Simulation summary

compound, space group, system, method, remark, result, experiment
potassium barium ruthenium oxide KBa3Ru2O9, "P63/mmc, No. 194", -, MACE-MPA-0 (machine-learned potential), -, average volume per atom 18 Å3/atom, -
TiSi3O8, "R-3m, No. 166", -0.75% (11-20) biaxial strain, PBEsol, -, computed bandgap energy 4.3 eV, -
strontium titanium tin oxide Sr2TiSnO6, "P4/mmm, No. 123", at 3 GPa, PET-OMAD-S (machine-learned potential), -, frequency of the lowest Γ-point optical mode (negative values denote imaginary frequencies) -170.3 cm-1, -
Na-Mg-Sc compound NaMg4Sc, "F-43m, No. 216", "+2.4% [111] uniaxial strain, lateral dimensions fixed", PBEsol, -, electronic DOS in a window of about ±0.2 eV centered on the Fermi energy 0.883 states/eV per atom; strain-induced change in total energy 3.201 meV atom⁻¹; tension-positive uniaxial stress 1.705 GPa, -
cadmium mercury zinc sulfide CdHgZn3S5, "R3m, No. 160", -0.75% (11-20) biaxial strain, LDA, -, average volume per atom 21 Å3/atom, -
chromium manganese antimonide Cr2MnSb3, "P-3m1, No. 164", "+1% equibiaxial strain in (0001), other strain components zero", PBEsol, -, magnetic moment per atom 1.4 μB/atom, -
CdZn2P2, P-42m, at 15 GPa, mBJ, -, computed bandgap energy 0.2 eV, -
Sb2Se2Te, -, "free-standing 2D crystal, strained +2.25% along both in-plane axes", revPBE+SOC, -, reciprocal of the direction-averaged inverse hole effective mass 0.500 mₑ, -
niobium carbide Nb5C6, "P63/mcm, No. 193", -, MACE-MPA-0 (machine-learned potential), -, E_f -0.1 eV per atom, -
beryllium bromide BeBr2, "Ibam, No. 72", under uniaxial strain of +3% in the [001] direction, PET-MAD-S 1.6+D3(BJ) (machine-learned potential), -, strain-induced change in total energy 3.701 meV atom⁻¹; tension-positive uniaxial stress 1.541 GPa, -
Zr3Ge3N8, "R3, No. 146", -, PBE, -, density ρ 5.199 g/cm^3; average nearest-neighbor distance ⟨dNN⟩ 1.913 Å; lattice constant a 10.07 Å; unit-cell parameter c 6.583 Å; average distance from the Zr site to its 4 nearest neighbors 2.060 Å, -
sodium manganese telluride Na6MnTe4, "P63mc, No. 186", NM calculation, PBEsol, -, average volume per atom 29 Å3/atom, Na6MnTe4 (P63mc): volume 31.36 Å³/atom (diffraction)
thallium copper tantalum sulfide TlCu2TaS4, "Ama2, No. 40", -2.4% (001) biaxial strain, PBEsol, -, reciprocal of the direction-averaged inverse hole effective mass 0.971 mₑ; strain-induced change in total energy 4.509 meV atom⁻¹; half-trace of the in-plane stress tensor (compression negative) -1.329 GPa, -
TaGe, F-43m, -, PBE, -, average volume per atom 25 Å3/atom, -
MgAl2CGe, P3m1, at 6 GPa, BLYP, -, electronic DOS in a window of about ±0.2 eV centered on the Fermi energy 0.146 states/eV per atom, -
GeSi2N4, "I-42d, No. 122", -, PET-MAD-S 1.6 (machine-learned potential), -, average volume per atom 10 Å3/atom, -
lithium lanthanum gold oxide LiLa4AuO8, "Cmmm, No. 65", under uniaxial strain of +4.5% in the [001] direction, PBEsol, -, maximum first-shell bond length around gold 2.022 Å; average transverse strain -0.907 %, -
zinc indium sulfide ZnIn2S4, -, "free-standing 2D crystal, strained -1.2% along both in-plane axes", HSE06+D3(BJ), doubtful, VBM depth below vacuum 4.1 eV, -
CuNi4GaSe8, F-43m, -0.75% biaxial strain in the (110) plane, PBE, -, computed bandgap energy 0.0 eV, -
V2Nb2GeSi, "P4mm, No. 99", -, PW91, -, electronic DOS in a window of about ±0.2 eV centered on the Fermi energy 0.518 states/eV per atom, -
Pb2ZrTiO6, P4mm, +0.5% biaxial strain in the (001) plane, LDA, -, average volume per atom 13 Å3/atom, -
W2MoSi6, C222, at 5 GPa, PBEsol, -, lattice constant a 4.543 Å; cell parameter along the b axis 7.877 Å; unit-cell parameter c 6.551 Å; density ρ 8.956 g/cm^3; average nearest-neighbor distance ⟨dNN⟩ 2.539 Å; shortest W–neighbor distance in the first coordination shell 2.555 Å, -
potassium lanthanum hafnium oxide KLaHf2O6, "Fm-3m, No. 225", -, PBE, -, computed direct band gap 2.780 eV, -
Ga3TeSeS, -, "free-standing 2D crystal, strained +0.75% along both in-plane axes", r²SCAN, -, average nearest-neighbor distance ⟨dNN⟩ 2.438 Å; geometric thickness (center to center of the outermost atoms) 5.178 Å; shortest Te–neighbor distance in the first coordination shell 2.635 Å; maximum first-shell bond length around tellurium 2.675 Å, -